Experiment gives LuOs3B2 (P6/mmm) a volume of 13.16 Å³/atom (diffraction). According to self-consistent phonons (a learned potential corrected by r2SCAN, on DFT's structure as the potential relaxed it when warm), LuOs3B2 (No. 191) (temperature: 300) has a static frequency of the softest supercell mode at 300 K from SCPH with an r2SCAN-corrected MLIP of 18 cm-1, a lowest cell-doubling ω_static (SCPH, 300 K, r2SCAN-corrected MLP) of 18 cm-1, a static frequency of the lowest-lying zone-centre optic mode at 300 K by SCPH with an interatomic potential corrected to the r2SCAN level of 21 cm-1, an anharmonicity score σ^A with quantum zero-point fluctuations at 300 K from SCPH using an r2SCAN-corrected machine-learned potential of 0.24, a V(300 K) from SCPH with an ML potential corrected to r²SCAN of 13.22 A^3/atom and a vibrational free energy F_vib at T = 300 K (SCPH, r²SCAN-corrected ML potential) of -2.8 meV/atom.
At the phonons alone in r2SCAN, at 300 K level, TaTc (No. 221) shows an electron mean free path at 300 K of 49.0 nm.